Computed values

BiScS3 in Pnma was studied in HSE06 with spin-orbit coupling, where its calculated bandgap energy equals 1.8 eV. Zn2GeSe4 in I-4 was studied in HSE, where its calculated bandgap energy equals 2.0 eV. Cu8AuB7C32N32 in P-42m was studied in HSE, where its calculated bandgap energy equals 2.9 eV. Within PBE0, Ti8NiCa3F40 in Cm is found to have a calculated bandgap energy of 6.0 eV. When AlCuS2 (I-42d) is measured, the band gap is 3.46 eV. Within DD-r²SCANH with spin-orbit coupling, chalcopyrite AlCuS2 is found to have a calculated bandgap energy of 3.5 eV. Cd5Al2Te8 in I-4m2 was studied in HSE, where its calculated bandgap energy equals 2.0 eV. Within HSE, WBi6O12 in R-3 is found to have a calculated bandgap energy of 3.3 eV. GaLaSe2 in Cmcm was studied in r²SCAN, where its calculated bandgap energy equals 0.0 eV.